Calculated properties

B4N3P (space group P-6m2); PBE+D3(BJ); theoretical band gap 0.31 eV
Ti2HfBa3O9 (space group Amm2), uniaxial [001] strain of +1%; GGA-PBE; volume 13.8 Å³ per atom
Cs2SiF6 (space group Fm-3m); r²SCAN; lattice constant a 8.885 Å; density 3.863 g/cm³; mean distance to the nearest neighbour 2.030 Å [lab value: a = 8.89 Å]
ordered Hf0.5Zr0.5O2 (space group Cmmm), [100], [010] shear strain component = +4.5%; GGA-PBE; mean distance to the nearest neighbour 2.101 Å; shortest distance from Hf to its first shell of neighbours 2.097 Å; longest distance from Hf to its first shell of neighbours 2.100 Å
ordered Ga0.75Al0.25As0.75Sb0.25 (space group P3m1), -2.4% (10-10) biaxial strain; GGA-PBEsol; lattice constant c 13.15 Å; density 5.139 g/cm³; mean distance to the nearest neighbour 2.448 Å; shortest distance from Ga to its first shell of neighbours 2.428 Å; longest distance from Ga to its first shell of neighbours 2.598 Å; strain normal to the (10-10) plane 1.692 %
ordered In0.75Ga0.25P (space group P-43m), +2.4% biaxial (111) strain at constant perpendicular cell length; HSE06@PBE; theoretical band gap 0.90 eV [lab value: In0.75Ga0.25P (P63mc): band gap 1.6 eV (nanostructure, 10 K, photoluminescence assigned to band-to-band emission)]
Zn3CaO4 (space group Amm2); rigid-ion Morse (force field); volume 13.8 Å³ per atom
Co3Al2GeO8 (space group Imm2), -2.25% uniaxial strain along [100]; r²SCAN (remark: doubtful); density of states within about 0.4 eV of the Fermi level 0.282 states/eV per atom; spin polarisation near the Fermi level -46.76 %; energy relative to the unstrained cell 3.439 meV/atom; uniaxial stress, positive in tension -4.897 GPa
Zr3GeO8 (space group Cm); SevenNet-0 (machine-learned potential); lowest optical phonon at the zone centre (negative if imaginary) -85.14 cm⁻¹
VTi2CN2 (space group C2/m), ordered, space group Immm; GGA-PBE; volume 9.5 Å³ per atom
vanadium pentoxide (V2O5) (space group Pbam); GGA-PBE; density 2.946 g/cm³; mean distance to the nearest neighbour 1.703 Å; lattice constant a 5.282 Å; lattice constant b 11.87 Å; lattice constant c 3.270 Å; mean distance from the V site to its 5 nearest neighbours 1.847 Å [lab value: V2O5 (orthorhombic, Pmmn): density 3.35 g/cm³]
NbSe2, sheet; GGA-PBEsol; lattice constant a 3.418 Å; mean distance to the nearest neighbour 2.587 Å; height between the outermost atoms 3.346 Å
BN (space group F-43m); GGA-PBE; hole mass (harmonic mean over directions) 0.511 m_e
LiAgB2Si2 (space group P-3m1); r²SCAN; theoretical band gap 0.00 eV
ordered W0.75Mo0.25S1.25Se0.75 (space group Pm), P = 4 GPa; PBE0@PBE; theoretical band gap 1.79 eV
SnSiGe2 (space group P3m1), +2.4% uniaxial strain along [1-100]; HSE (remark: doubtful: the step to a band edge, which was taken from another method's bands, may not hold here); theoretical smallest direct gap 0.241 eV
zinc-blende gallium antimonide (space group F-43m), +4.5% (001) biaxial strain; r²SCAN (remark: without LO-TO splitting); top optical phonon 209 cm⁻¹ [lab value: unstrained GaSb (zinc blende, F-43m): highest zone-centre phonon 225.6 cm⁻¹ (Raman scattering)]
Ti3NbSi4 (space group Pmmm), +2.4% (001) biaxial strain; GGA-PBEsol; density of states within about 0.2 eV of the Fermi level 0.625 states/eV per atom; energy relative to the unstrained cell 7.838 meV/atom; mean in-plane stress, positive in tension 3.602 GPa
In3Al3PAs5 (space group Cm), -1.5% uniaxial strain along [001]; DFT-LDA; theoretical smallest direct gap 0.621 eV
ordered W0.25Mo0.75Te2 (space group Pmm2); rev-vdW-DF2 (remark: doubtful); mean electron mass 0.48 electron masses
ZrSi3C2Ge2 (space group R3m); PET-OMat-S (machine-learned potential) (remark: doubtful: it includes the strain energy of another functional's geometry); energy of formation 0.11 eV per atom
monoclinic niobium ditelluride; DFT-LDA; density of states at the Fermi level 0.418 states/eV per atom
WTi (space group Cmmm), -1% (001) biaxial strain; GGA-PBEsol (remark: doubtful); energy relative to the unstrained cell 3.378 meV/atom
ZnCdSeTe (space group Pmm2); PET-OMat-S (machine-learned potential); energy of formation -0.54 eV per atom